{"compound": "cubic Ni3MnS4", "space_group": "P-43m, no. 215", "method": "PET-OMat-S (machine-learned potential)", "volume [Å³/atom]": 17}
{"compound": "hexagonal In2CuAuNi2", "space_group": "P-6m2, no. 187", "method": "PET-OMat-S (machine-learned potential)", "volume [Å³/atom]": 16}
{"compound": "rhombohedral RuLaBa2O6", "space_group": "R-3, no. 148", "system": "+0.8% uniaxial strain along [1-100]", "method": "PBEsol", "volume [Å³/atom]": 15, "measured": "unstrained RuLaBa2O6 (P-1): volume = 15.59 Å³/atom (diffraction)"}
{"compound": "UReB3", "space_group": "P63/mmc", "method": "r²SCAN+SOC", "volume [Å³/atom]": 11, "measured": "volume = 11.40 Å³/atom (diffraction)"}